Zr4Ni2H9 (P-1): calculated and measured properties

Volume
- calculated, DFT (r2SCAN): 8.72 Å³/atom
- expt.: 8.79 Å³/atom (298 K, diffraction)